Task: estimate the HSE06 result for Ba2O5W in Pnma, No. 62.
Answer: theoretical band gap 4.3 eV
As measured, it has a band gap of 3.9 eV (powder, UV-vis diffuse reflectance).

Task: estimate the HSE06 result for BaBi4Cu3LaTh in Cc, No. 9.
Answer: theoretical band gap 0.7 eV

Q: What does HSE06 give for As3Cs5Ge in Pnma, No. 62?
A: The theoretical band gap is 1.3 eV.

Task: estimate the HSE06 result for O4SeSi in C2/m, No. 12.
Answer: theoretical band gap 5.7 eV

Q: What does HSE06 give for hexagonal neodymium oxide (remark: 4f levels left out)?
A: The theoretical band gap is 5.3 eV.
When it is measured, the band gap is 4.7 eV.

Q: What does r2SCAN give for BInO2 in P1, No. 1?
A: The theoretical band gap is 0.7 eV.

Task: estimate the HSE06 result for As2K2Mg4Si in I4/mmm, No. 139.
Answer: theoretical band gap 1.5 eV

Task: estimate the HSE06 result for wurtzite-derived Mg2N3Sb in Cmc2_1, No. 36.
Answer: theoretical band gap 2.7 eV